{"formula": "rhombohedral Te", "sg": "No. 148", "xc": "WC", "remark": "doubtful: it relaxed to a cell whose proportions differ from the given one's by over 8%; without LO-TO splitting", "maximum zone-center phonon frequency (no LO-TO splitting) [cm-1]": 117, "lab value": "Te (P3221): highest zone-centre phonon 141 cm⁻¹ (Raman at room temperature)"}